Computed values

DFT-PBEsol predicts that ordered PbS0.6Se0.4 in R-3m, #166 has a lattice constant a of 4.230 Å, a lattice constant c of 51.81 Å, a density of 8.005 g/cm³ and a mean distance to the nearest neighbour of 2.983 Å.
DFT-PBEsol predicts that Ta2CN in Imm2 (Imm2 order with 62% unlike pairs) has a lattice constant a of 2.976 Å, a lattice constant b of 11.42 Å, a lattice constant c of 5.146 Å, a density of 14.73 g/cm³ and a mean distance to the nearest neighbour of 2.227 Å.
When unstrained MgSiN2 (Pna21) is measured, the density is 3.12 g/cm³ (X-ray density, X-ray powder diffraction). DFT-PBEsol gives chalcopyrite magnesium silicon nitride (+1% uniaxial deformation along [001]) a lattice constant a of 4.591 Å, a lattice constant c of 8.071 Å, a density of 3.139 g/cm³, a mean distance to the nearest neighbour of 1.840 Å, a shortest distance from Mg to its first shell of neighbours of 2.096 Å and a longest distance from Mg to its first shell of neighbours of 2.096 Å.
DFT-PBEsol predicts that ordered LaAl0.5In0.5Ge0.5Si0.5 in Imm2, #44 (-1.5% uniaxial deformation along [100]) has a lattice constant a of 4.242 Å, a lattice constant b of 4.424 Å, a lattice constant c of 15.10 Å, a density of 6.099 g/cm³, a mean distance to the nearest neighbour of 2.726 Å and a shortest distance from Al to its first shell of neighbours of 2.424 Å.
DFT-PBE gives ordered Cd0.5Zn0.5O in R3m, #160 (+1% uniaxial deformation along [0001]) a lattice constant a of 3.415 Å, a lattice constant c of 17.40 Å, a density of 5.946 g/cm³, a mean distance to the nearest neighbour of 2.052 Å, a shortest distance from Zn to its first shell of neighbours of 1.971 Å and a longest distance from Zn to its first shell of neighbours of 2.069 Å.
DFT-PBE gives Ca2TiSiO6 in P4/mmm, #123 a lattice constant a of 5.257 Å, a lattice constant c of 3.813 Å, a density of 3.973 g/cm³, a mean distance to the nearest neighbour of 1.983 Å, a shortest distance from Si to its first shell of neighbours of 1.771 Å and a longest distance from Si to its first shell of neighbours of 1.906 Å.
PBE+U predicts that SrV2P4O14 in P-1, #2 has a lattice constant a of 4.892 Å, a lattice constant b of 7.188 Å and a lattice constant c of 8.074 Å.
PBE+D3(BJ) gives MoSeTe in P63mc, #186 (-0.5% biaxial strain parallel to (0001)) a lattice constant a of 3.369 Å, a lattice constant c of 13.20 Å, a density of 7.744 g/cm³, a mean distance to the nearest neighbour of 2.593 Å, a shortest distance from Te to its first shell of neighbours of 2.709 Å and a longest distance from Te to its first shell of neighbours of 2.709 Å.
DFT-PBE predicts that Al3As2Sb in I-4m2 has a lattice constant a of 4.172 Å, a lattice constant c of 17.65 Å, a density of 3.812 g/cm³, a mean distance to the nearest neighbour of 2.531 Å, a shortest distance from Sb to its first shell of neighbours of 2.644 Å and a longest distance from Sb to its first shell of neighbours of 2.644 Å.
DFT-r2SCAN predicts that InGa2N3 in P63mc, #186 (+2% uniaxial deformation along [11-20]) has a lattice constant a of 3.303 Å, a lattice constant c of 16.19 Å, a density of 6.349 g/cm³, a mean distance to the nearest neighbour of 1.976 Å, a shortest distance from Ga to its first shell of neighbours of 1.929 Å and a longest distance from Ga to its first shell of neighbours of 2.017 Å.
DFT-r2SCAN gives In6NP3Sb2 in P3m1, #156 a lattice constant a of 4.211 Å, a lattice constant c of 20.96 Å, a density of 5.361 g/cm³ and a mean distance to the nearest neighbour of 2.519 Å.
Experiment gives Y2Co7B3 (P6/mmm) a = 5.045 Å (298 K). DFT-PBE predicts that Y2Co7B3 in P6/mmm, #191 has a lattice constant a of 5.026 Å and a lattice constant c of 12.73 Å.
PBE+D3(BJ) gives ordered W0.5Mo0.5Se2 in P-6m2, #187 (+0.8% biaxial strain parallel to (0001)) a lattice constant a of 3.306 Å, a lattice constant c of 12.72 Å, a density of 8.219 g/cm³, a mean distance to the nearest neighbour of 2.537 Å, a shortest distance from W to its first shell of neighbours of 2.541 Å and a longest distance from W to its first shell of neighbours of 2.541 Å.
rev-vdW-DF2 predicts that SnSb2S2Te2 in R3m (-1.2% biaxial strain in the (0001) plane) has a lattice constant a of 4.111 Å, a lattice constant c of 39.76 Å, a density of 5.835 g/cm³, a mean distance to the nearest neighbour of 2.859 Å, a shortest distance from S to its first shell of neighbours of 2.726 Å and a longest distance from S to its first shell of neighbours of 3.144 Å.
DFT-PBEsol predicts that SnSi2C3 in I-4m2 (+1.2% biaxial strain in the (001) plane) has a lattice constant a of 3.269 Å, a lattice constant c of 13.69 Å, a density of 4.788 g/cm³, a mean distance to the nearest neighbour of 1.958 Å, a shortest distance from C to its first shell of neighbours of 1.917 Å and a longest distance from C to its first shell of neighbours of 2.140 Å.
When ThGeO4 (I41/a) is measured, a = 5.14, c = 11.54 Å (scheelite) and the density is 7.98 g/cm³ (scheelite (α), directly measured density). DFT-r2SCAN gives thorium orthogermanate (ThGeO4) in I41/a, #88 a lattice constant a of 5.152 Å, a lattice constant c of 11.55 Å, a density of 7.990 g/cm³, a mean distance to the nearest neighbour of 1.873 Å, a shortest distance from Ge to its first shell of neighbours of 1.769 Å and a longest distance from Ge to its first shell of neighbours of 1.769 Å.
DFT-PBEsol predicts that Zn6WTeN8 in Pm, #6 has a lattice constant a of 5.341 Å, a lattice constant b of 6.527 Å, a lattice constant c of 5.649 Å, a density of 6.878 g/cm³, a mean distance to the nearest neighbour of 1.956 Å and a β of the conventional cell of 90.06 °.
DFT-PBEsol gives Sn3SiGe5C9 in P31m, #157 (-1% biaxial strain parallel to (0001)) a lattice constant a of 5.699 Å, a lattice constant c of 8.201 Å, a density of 6.158 g/cm³, a mean distance to the nearest neighbour of 1.971 Å, a shortest distance from Ge to its first shell of neighbours of 1.937 Å and a longest distance from Ge to its first shell of neighbours of 2.032 Å.
DFT-PBEsol predicts that InAuPdSn in P3m1, #156 has a lattice constant a of 4.191 Å, a lattice constant c of 5.471 Å, a density of 10.71 g/cm³ and a mean distance to the nearest neighbour of 2.733 Å.
Measurements on LiAsF6 (R-3) find a = 5.016, c = 13.028 Å (powder XRD). DFT-PBEsol gives LiAsF6 in R-3 (remark: doubtful) a lattice constant a of 5.073 Å.
PBE+D3(BJ) predicts that PtSSe in C2/m, #12 (-1% uniaxial deformation along [001]) has a lattice constant a of 11.59 Å, a lattice constant b of 3.678 Å, a lattice constant c of 6.281 Å, a density of 9.021 g/cm³, a mean distance to the nearest neighbour of 2.429 Å and a shortest distance from S to its first shell of neighbours of 2.381 Å.
DFT (LDA) gives YScTa2O8 in P2 (-1.5% uniaxial strain along [100]) a lattice constant a of 4.889 Å, a lattice constant b of 5.582 Å, a lattice constant c of 5.155 Å, a density of 7.377 g/cm³, a mean distance to the nearest neighbour of 1.953 Å and a shortest distance from Y to its first shell of neighbours of 2.165 Å.
DFT-PBE predicts that MnNiZn2Te4 in Pmm2, #25 (+2% biaxial strain parallel to (001)) (remark: doubtful) has a lattice constant a of 4.404 Å, a lattice constant b of 8.758 Å, a lattice constant c of 5.951 Å, a density of 5.461 g/cm³, a mean distance to the nearest neighbour of 2.613 Å and a shortest distance from Zn to its first shell of neighbours of 2.676 Å.
Experiment gives RuAl (Pm-3m) a = 2.992 Å (diffraction) and a density of 7.95 g/cm³ (B2). DFT-PBEsol predicts that B2 RuAl in Pm-3m has a lattice constant a of 2.976 Å, a density of 8.069 g/cm³, a mean distance to the nearest neighbour of 2.577 Å, a shortest distance from Al to its first shell of neighbours of 2.577 Å and a longest distance from Al to its first shell of neighbours of 2.577 Å.